crystal  space group  case  measured  functional  result
Pm2RhSi3  P6/mmm  (20-21) surface  -  r2SCAN  surface energy 1.30 J/m2
hexagonal Fe3Ge  -  -  -  r2SCAN  shear modulus 57 GPa; Young's modulus 151 GPa
tetragonal dichromium boride(310) slab  -  spin-unpolarized  -  r2SCAN  surface energy 4.03 J/m2
strontium nitride bromide  R-3m  -  -  diffusion Monte Carlo on cohesion (with LDA's fixed nodes, against r²SCAN)  correction by diffusion Monte Carlo to the cohesive energy -0.04 eV per atom
Cu2CdSiTe2Se2  Fmm2  -  -  r2SCAN  computed band gap 0.56 eV
NaBaBi  P-62m  -  volume 36.16 Å³/atom (diffraction)  r2SCAN  volume 37.1 Å³/atom
TaTe4  P4/mcc  -  -  r²SCAN+rVV10  shear modulus 24.5 GPa; Young's modulus 61.7 GPa
NiRhP  P4/nmm  -  -  r2SCAN  magnetic moment 0.00 μB/atom
Nb3Ni3C  Fd-3m  -  -  PBEsol  magnetic moment 0.00 μB/atom
ZnBe3Se4  I-42m  -  -  AFQMC on cohesion (against r²SCAN)  correction by AFQMC to the cohesive energy -0.01 eV per atom
Li2SnS3  C2/c  -  band gap 2.38 eV  HSE06  computed band gap 2.30 eV
Th3TlC2  P63/mmc  -  -  PBEsol  volume 22.7 Å³/atom